Calculated properties

GGA-PBE gives PdNi [R-3m] (-1% uniaxial strain parallel to [11-20]) a magnetic moment per atom of 0.5 μB per atom. r²SCAN gives Ti4In2CN [P-3m1] a N(E) within ~0.2 eV of E_F of 0.387 states/eV per atom. BLYP gives cubic perovskite PbSnO3 [Pm-3m] a V/N of 14 Å³/atom. Measurements on PbSnO3 (Fd-3m) find a volume of 15.39 Å³/atom (diffraction). GGA-PBEsol gives titanium(II) selenide [P63/mmc] ((0001) plane strained biaxially by +2.4%, remaining dimensions unchanged) (remark: without LO-TO splitting) a highest-frequency Γ mode without LO–TO splitting of 249 cm^-1. GGA-PBE predicts that CdZn2Se3 [P3m1] has a C13 of 31.99 GPa, a C33 of 96.97 GPa, a C44 of 18.51 GPa, a ν_VRH of 0.316, an aggregate compressional wave velocity V_P of 3.916 km/s and an isotropic aggregate V_S of 2.030 km/s. GGA-PBEsol gives YSc2AlN4 [I4/mmm] (uniaxial ε_[100] = +3%, ε_⊥ = 0) an average distance from each atom to its closest neighbor of 2.139 Å, a shortest Sc–neighbor distance in the first coordination shell of 2.187 Å and a longest Sc bond length in the first coordination shell of 2.359 Å. PET-MAD-S 1.6 (machine-learned potential) predicts that c-boron monoarsenide (at 3 GPa) has a V/N of 13 Å³/atom. When BAs (F-43m) at ambient pressure is measured, the volume is 13.63 Å³/atom (diffraction). GGA-PBEsol predicts that PVO4 [Cmmm] (biaxially strained by -2.4% in the (001) plane) has a N(E) within ~0.4 eV of E_F of 0.329 states/eV per atom, a largest local spin magnetic moment μ_spin of 1.104 μ_B, an energy relative to the unstrained structure of 16.96 meV per atom and a ⟨σ_∥⟩ (tension positive) of -13.72 GPa. In experiments on unstrained PVO4 (Cmcm), the ordered moment is 0.8 μB (for V, 2 K, neutron powder diffraction). PET-MAD-S 1.6 (machine-learned potential) gives Hf6C5 [C2/m] a V/N of 14 Å³/atom. r²SCAN+rVV10 gives SnGeSi2O8 [C2] (+1.6% uniaxial strain along [100], other dimensions held) a hole effective mass (harmonic mean over directions) of 3.006 m_e, an energy relative to the unstrained structure of 0.032 meV per atom and a uniaxial normal stress (compression negative) of 0.522 GPa. GGA-PBEsol predicts that cesium lead tribromide [Amm2] has a V/N of 39 Å³/atom. Experiment gives CsPbBr3 (Pnma) a volume of 39.66 Å³/atom (293 K, diffraction). revPBE gives La2AuAgSb4 [P-4m2] a N(E) within ~0.2 eV of E_F of 0.314 states/eV per atom.